Calculated properties

Compound & Space group & Case & Functional & Remark & Result & observed \\
\hline
(11-20) CdGa$_{4}$SSb$_{4}$ surface & R3m & 4.3 Å thick & PBEsol & - & surface energy per unit area 0.43 J/m2 & - \\
(10-10) hexagonal CdTe surface & - & 15.8 Å thick & vdW-DF-cx & - & electron affinity χ 4.28 eV & CdTe (F-43m): electron affinity 4.28 eV (p-type) \\
(100) Ge$_{3}$LaRu surface & I4mm & 4.4 Å thick & PBEsol & - & electron work function 4.25 eV & - \\
Br$_{6}$Ca$_{2}$Mn & - & 2D sheet & PBEsol & - & electron affinity χ 4.26 eV & - \\
(010) BiCuMnSe$_{3}$ surface & P2$_{1}$/m & 5.9 Å thick & MACE-MPA-0 (machine-learned potential) & not the ground state & surface energy per unit area 0.30 J/m2 & - \\
Sr2Ti2Bi2OF2 & I4/mmm & (100) surface, 4.1 Å film & HISS+SOC & doubtful: this k-mesh is coarse for a metal & ionisation energy 3.58 eV & - \\
BiHgPSr$_{2}$ & P2$_{1}$/m & neutral bismuth vacancy, 30-atom host supercell, chemical potentials taken from the elemental phases & optPBE-vdW & doubtful: it includes the strain energy of another functional's geometry & defect formation energy 1.27 eV & - \\
NiO$_{3}$Pt & R-3 & - & AM05 & not the ground state & highest spin magnetic moment among all atomic sites 1.453 Bohr magnetons & - \\
(100) BaFeP surface & P4/nmm & 11.4 Å thick & PBEsol & - & mean distance to the closest neighbouring atom 2.461 Å; distance between the top and bottom atomic planes of the slab 10.24 Å; min. internuclear distance 2.136 Å & - \\
(100) AsCu$_{2}$NiS$_{4}$ surface & I-42m & 5.2 Å thick & MACE-MPA-0 (machine-learned potential) & - & surface energy per unit area 0.37 J/m2 & - \\
(10-10) Au$_{2}$CNV$_{4}$ surface & P-3m1 & 5.0 Å thick & PBEsol & - & near-Fermi-level density of states (DOS, window half-width ≈ 0.2 eV) 0.876 states/eV per atom; spin polarization P close to the Fermi level 36.65 %; highest spin magnetic moment among all atomic sites 1.017 Bohr magnetons & - \\
NTaW & P3m1 & - & PBEsol & - & bulk modulus K 317 GPa & - \\
NbPbSn & Cc & - & r2SCAN & - & volumetric mass density 9.894 g/cm3; mean distance to the closest neighbouring atom 2.924 Å; lattice parameter a 9.988 Å; b-axis lattice constant 5.774 Å; c-axis length 10.95 Å; angle between the a and c axes of the conventional cell 117.1 deg & - \\
(11-20) CdPbSTe surface & R3m & 6.3 Å thick & HSE06@PBE & - & computed band gap 2.50 eV & - \\
CNi$_{3}$Zn & Pm-3m & zinc-site gallium, substitution level 1/8 & r2SCAN+SOC & - & substitution energy E$_{sub}$ -0.30 eV & - \\
InSb3S6 & P21/m & sheet, 1 layer & rVV10 & - & ionisation energy 5.75 eV & - \\
AlGeY & I4/mmm & neutral aluminum vacancy, 30-atom host supercell, chemical potentials taken from the elemental phases & PET-OMAD-S (machine-learned potential) & - & defect formation energy 0.86 eV & - \\
(010) Ag$_{2}$Cr$_{2}$S$_{6}$Si surface & C2/m & 5.1 Å thick & r2SCAN & not the ground state & electron work function 4.99 eV & - \\
(010) AsMgPSi surface & Cc & 12.4 Å thick & SCAN & - & electron affinity χ 4.25 eV & - \\
(101) Ir$_{2}$Mo surface & I4$_{1}$/amd & 7.6 Å thick & rev-vdW-DF2 & - & near-Fermi-level density of states (DOS, window half-width ≈ 0.2 eV) 1.091 states/eV per atom & - \\
Au$_{5}$In$_{6}$Sb$_{4}$ & P1 & - & HSE06 & - & near-Fermi-level density of states (DOS, window half-width ≈ 0.4 eV) 0.326 states/eV per atom & - \\
wurtzite GaP & P63mc & Co substituting for Ga, 1 in 18 & HSE06 & doubtful & computed largest energy gap near the Fermi level 1.354 eV & GaP (P63mc): band gap 2.19 eV (nanostructure, film, 10 K, photoluminescence excitation) \\
Al$_{3}$As$_{2}$P & I-4m2 & neutral hydrogen interstitial defect, 30 atoms per supercell & mBEEF & - & computed largest energy gap near the Fermi level 1.171 eV; computed electronic gap between occupied and empty levels 0.342 eV & - \\
(11-20) Ag$_{6}$InSr$_{2}$ surface & P-3m1 & 12.3 Å thick & r2SCAN & - & near-Fermi-level density of states (DOS, window half-width ≈ 0.2 eV) 0.424 states/eV per atom & - \\